DFT results

[HSE] HgInF4 [P-1]: calculated least direct gap = 4.22 eV, calculated band gap with spin-orbit coupling = 3.84 eV
[GGA-PBEsol] Sc2ON [P4/mmm]: resistivity at 300 K of a square wire 8 nm wide = 20.2 μΩ cm
[a learned potential, quasi-harmonic to first order, on a structure that the potential relaxed and DFT didn't] Tb2Rh2In [Immm]: thermal expansion along c at 300 K by a learned potential = 16.9 10⁻⁶/K
[r2SCAN, of the electrons alone, at long wavelengths] La2UO6 [P-3m1]: refractive index = 2.349, birefringence = 0.192
[r²SCAN] Ni2Pd2Be3Al [P4/mmm, #123]: volume = 10.7 Å³/atom
[r2SCAN+rVV10] MgTiCl6 [R3, #146]: density = 2.50 g/cm³, energy above competing phases = 11 meV/atom, cohesive energy = 3.84 eV/atom
[r2SCAN+rVV10] LuAgS2 [I41md]: volume = 20.7 Å³/atom
[r²SCAN] NaSeCN [R3m, #160]: formation energy = -0.25 eV/atom
[r²SCAN] NS [Cmc21, #36]: density = 2.00 g/cm³, energy above competing phases = 600 meV/atom, cohesive energy = 3.28 eV/atom, states at Fermi level = 0.17 per eV per atom; vs expt.: NS (monoclinic, P21/c): density = 2.24 g/cm³ (291 K)
[r²SCAN] rock-salt ZrN [Fm-3m]: phonon-limited resistivity at 300 K along the best direction in r2SCAN = 14.45 μΩ cm, ratio of the highest to the lowest resistivity by direction in r2SCAN = 1, phonon-limited resistivity at 77 K by Ziman's formula = 1.39 μΩ cm, rise of the phonon-limited resistivity with temperature at 300 K in r2SCAN = 0.42 % per K, Drude lifetime of the electrons at 300 K in r2SCAN = 4.3 fs, plasma energy in r2SCAN = 8.90 eV; vs expt.: ZrN (Fm-3m): plasma energy = 7.35 eV (film, 295 K, Drude-Lorentz fit to published optical spectra)
[r²SCAN] Sc3ZrSb2 [I4/mmm]: volume = 23.1 Å³/atom
[r2SCAN+rVV10] Cs2ZrI6 [Fm-3m]: net magnetic moment = 0.00 μB/atom
[r²SCAN] Y2ZnN2S [R-3m, #166], temperature: 300: lattice thermal conductivity in its best direction at 300 K by the Boltzmann equation in r2SCAN = 19.39 W/(m K), lattice thermal conductivity in its worst direction at 300 K by the Boltzmann equation in r2SCAN = 17.25 W/(m K), ratio of the best direction's lattice thermal conductivity to the worst's at 300 K by the Boltzmann equation in r2SCAN = 1.12, mean lattice thermal conductivity with one isotope of each element at 300 K by the Boltzmann equation in r2SCAN = 19.15 W/(m K), mean width of the phonons, as a share of their frequency, at 300 K by the Boltzmann equation in r2SCAN = 0.9 %, share of the lattice thermal conductivity that is tunnelling between modes at 300 K by the Boltzmann equation in r2SCAN = 1 %
[r²SCAN] Li2GeO3 [C2/c, #15]: volume = 8.4 Å³/atom; vs expt.: Li2GeO3 (Cmc21): volume = 10.66 Å³/atom (diffraction)
[HSE] RbSbB6O12 [R-3, #148]: calculated least direct gap = 6.77 eV
[r²SCAN] LiTiNiIn [F-43m, #216]: static dielectric constant = 35.3